| Compound | Symmetry | Case | Functional | Remark | Result | experimental value |
|---|---|---|---|---|---|---|
| trigonal Ir₂RuSi₂ | P-3m1 | - | r²SCAN | - | cell length a 3.974 angstrom; cell length c 5.113 angstrom | - |
| Zr4Ta2C5 | C2/m | - | HSE | doubtful: it includes the strain energy of another functional's geometry | E_f -0.97 eV atom⁻¹ | - |
| Hf₃Se₂ | - | neutral Hf vacancy defect (v(Hf)) (10-fold site) in a sheet, 20-atom host supercell | HSE | - | computed energy gap between occupied and unoccupied states 0.000 eV | - |
| trigonal SrCsSbBr₆(11-20) surface | P312 | 3.8 Å thick film | HSE | doubtful: the cells may differ in a second way, such as a distortion that only some of them made, so their differences needn't come from the stated change | computed smallest direct gap 3.038 eV | - |
| SrMg5In6 | Cmmm | - | PET-OMat-S (machine-learned potential) | doubtful: it relaxed to a cell whose proportions differ from the given one's by over 8% | mean atomic volume 25.3 Å^3/atom | - |
| trigonal InAgAu | P3m1 | Zn at the In position (Zn(In)) (site 4 of 4), on 1 of 16 sublattice sites | GGA-PBEsol | - | substitutional energy -0.04 eV | - |
| D019 InTi₃ | - | Mn at the Ti position (Mn(Ti)), on 1 of 18 sublattice sites | HSE | doubtful: the cells may be in different spin or electronic states, so their differences needn't come from the stated change | N(E) within ~0.4 eV of E_F 0.441 states/eV per atom | - |
| Ga2B3P5 | Imm2 | Si substituting for P (next to 1 B), 1 in 15 | r²SCAN | - | cell length a 3.384 angstrom; b-axis lattice constant 17.67 angstrom; cell length c 4.912 angstrom; d_avg (doped site to nearest atom) 1.993 angstrom; change in average atomic volume -0.173 % | - |
| tetragonal AlSr₂O₄ | I4/mmm | - | MS0 | - | computed band gap 0.00 eV | - |
| monoclinic Ga₂InAlPSb₃ | Pm | Ge at the Ga position (Ge(Ga)) (next to 2 P and 2 Sb), on 1 of 8 sublattice sites | LDA | - | computed energy gap between occupied and unoccupied states 0.000 eV | - |
| 2H-molybdenum diselenide | - | Ni at the Mo position (Ni(Mo)), on 1 of 8 sublattice sites | rVV10 | - | substitutional energy 3.13 eV | - |
| PuSe | Fm-3m | - | GGA-PBEsol | - | N(E) within ~0.4 eV of E_F 3.018 states/eV per atom; spin polarization around the Fermi energy 90.54 %; Voigt–Reuss–Hill shear modulus 40.19 GPa; Hill-averaged Young's modulus 102.4 GPa; elastic modulus C11 209.3 GPa; elastic modulus C12 8.80 GPa | - |
| hexagonal Al₃CuCoRhHf₃ | P-6 | - | MS0 | - | N(E) within ~0.4 eV of E_F 0.404 states/eV per atom | - |
| orthorhombic BiAg₅Pd₆(010) surface | Cmmm | 12.5 Å thick film | r²SCAN | - | N(E) within ~0.2 eV of E_F 0.260 states/eV per atom | - |
| monoclinic BiOsSe | P2₁/c | - | HISS | - | mean atomic volume 20.7 Å^3/atom | - |
| monoclinic lithium peroxide | C2/m | Mg at the Li position (Mg(Li)), 4.17% Mg doping | RS-DDH | - | computed largest energy gap near the Fermi level 5.214 eV; computed energy gap between occupied and unoccupied states 5.214 eV; total magnetization of the cell 1 μ_B; max. atomic spin moment m_s 0.510 μ_B | undoped LiO (P63/mmc): optical gap = 3.0 eV (powder, 295 K, UV/Vis diffuse reflectance) |
| monoclinic SnGa₂Mg₃O₈ | Cm | neutral Ga vacancy defect (v(Ga)) (site 2 of 2), 28-atom host supercell | DD-r²SCANH | doubtful | computed largest energy gap near the Fermi level 3.424 eV | - |
| WAs2 | Cmc21 | (010) surface, 11.7 Å film | GGA-PBEsol | - | computed band gap 0.00 eV | - |
| tetragonal RhV(101) surface | P4/mmm | 8.7 Å thick film | r²SCAN | - | mean nearest-neighbour (NN) spacing 2.542 angstrom; slab thickness between the outermost nuclei 6.379 angstrom; minimum interatomic distance 2.521 angstrom | - |
| monoclinic W₂S₃ | P2₁/m | - | r²SCAN | - | mean separation ⟨d⟩ between tungsten and its 8 closest neighbors 2.560 angstrom | - |
| trigonal Fe₄MoTa | P-3m1 | - | PBEsol+SOC | doubtful | N(E) within ~0.4 eV of E_F 1.290 states/eV per atom; max. atomic spin moment m_s 1.074 μ_B; magnitude of the largest atomic orbital magnetic moment 0.055 μ_B | - |
| tetragonal SnTa₃ | P4/mmm | As at the Sn position (As(Sn)), on 1 of 8 sublattice sites | r²SCAN+rVV10 | - | substitutional energy -0.14 eV | - |
| orthorhombic CdRb₂O₂(001) surface | Pbcn | 12.6 Å thick film | GGA-PBEsol | - | computed band gap 1.32 eV | - |
| ilmenite-type nickel(II) titanate | - | Au at the Ti position (Au(Ti)), on 1 of 8 sublattice sites | mTASK | - | max. atomic spin moment m_s 1.727 μ_B | - |
| Ag4Al5 | P-1 | (010) surface, 8.5 Å film | r²SCAN | - | N(E) within ~0.2 eV of E_F 0.268 states/eV per atom | - |
| alpha-triphosphorus pentanitride | C2/c | O at the N position (O(N)) (site 2 of 3), on 1 of 20 sublattice sites | r²SCAN+D3(BJ)-ATM | - | substitutional energy -0.02 eV | - |
| tetragonal Pt₃RuLa₂As₄ | P-4m2 | neutral Pt vacancy defect (v(Pt)) (5-fold site), 30-atom host supercell | r²SCAN | - | N(E) within ~0.4 eV of E_F 0.539 states/eV per atom | - |
| monoclinic SnCdAg₂Se₄ | Pm | - | HSE | - | computed energy gap between occupied and unoccupied states 0.031 eV | - |
| monoclinic Mo₅W₅V₂ | C2/m | neutral vanadium vacancy defect (Va(V)), relative to the pure elements, supercell of 36 atoms | r²SCAN | - | E_form 4.16 eV | - |
| orthorhombic strontium stannate | Cmcm | - | HISS | - | computed band gap 5.19 eV | SrSnO3 (Pnma): band gap = 4.1 eV |
| hexagonal GaTe | P63/mmc | - | rVV10 | - | cell length a 4.162 angstrom; cell length c 16.90 angstrom | a = 4.06, c = 16.96 Å (GaS type) |
| HfPd6In | P4/mmm | neutral Pd-on-Hf antisite, 32-atom cell, from the pure elements | MACE-MPA-0 (machine-learned potential) | - | E_form 3.74 eV | - |